Calculated properties

Task: estimate the DFT (r2SCAN) result for BaNdNpO₆ in #163.
Answer: formation energy -3.11 eV per atom

Q: What does DFT (r2SCAN) give for GaIn₂Sn₂ in #12?
A: The formation energy is 0.13 eV per atom.

Q: What does DFT (r2SCAN) give for Zr3Pt2 in P4/mbm?
A: The formation energy is -0.92 eV per atom.

Task: estimate the r²SCAN+rVV10 result for MgSe in Pmmn.
Answer: formation energy -1.37 eV per atom
In experiments on MgSe (Fm-3m), the formation enthalpy is -293 kJ/mol (powder, tabulated experimental enthalpy).